TaPd3 in P21/m
functional: PET-MAD-S 1.6 (machine-learned potential)
atomic volume: 15.2 Å³/atom
measured: TaPd3 (I4/mmm): volume 15.01 Å³/atom (diffraction)